Computed values

| Compound | Space group | System | expt. | Functional | Average volume per atom [Å^3/atom] |
|---|---|---|---|---|---|
| Al₅Co₂ | P6₃/mmc | -3% (0001) biaxial strain | unstrained Al5Co2 (P63/mmc): volume = 13.67 Å³/atom (diffraction) | EAM (force field) | 13.2 |
| NiMgO₂ | R-3m | - | - | rigid-ion Morse (force field) | 9.4 |
| ordered Sc₀.₅Al₀.₅N | R-3m | - | - | DFT-PBE | 10.0 |
| InAlP2 | P3m1 | +1% biaxial strain in the (0001) plane | - | GFN1-xTB (tight binding) | 24.3 |
| Sn₂Au | I4/mmm | -3.6% (001) biaxial strain | unstrained Sn2Au (Pbca): volume = 23.88 Å³/atom (diffraction) | DFT-PBEsol | 22.3 |
| GaIn₂As₃ | Imm2 | - | - | DFT-r2SCAN | 26.5 |
| GeHf₂O₆ | C222 | - | - | DFT-PBE | 22.6 |
| antiperovskite ZnMn₃C | Pm-3m | ↑↓↑↓ spin stacking of (111) planes | - | AM05 | 10.8 |
| ScGe₂SbTe₅ | P3m1 | uniaxially strained by -0.8% along [1-100] | - | rev-vdW-DF2 | 29.0 |
| Ni2HgSi | P4/mmm | at 8 GPa | - | DFT-PBE | 12.9 |
| Li₄GeO₄ (lithium orthogermanate) | P-1 | - | Li4GeO4 (Cmcm): volume = 9.60 Å³/atom (diffraction) | DFT-PBEsol | 9.8 |
| Ag3Zn3Pb2 | Pmm2 | - | - | DFT-r2SCAN | 20.1 |
| L10 PdPt | - | - | - | PET-OMAD-S (machine-learned potential) | 14.7 |
| NiSi2 | Fm-3m | - | volume = 13.17 Å³/atom (diffraction) | DFT-PBEsol | 13.1 |
| GeSi₂O₆ | C222 | +1.6% (010) biaxial strain | - | PBE+D3(BJ) | 14.9 |
| CdMgGe₂O₆ | Pmn2₁ | - | - | DFT-PBEsol | 9.9 |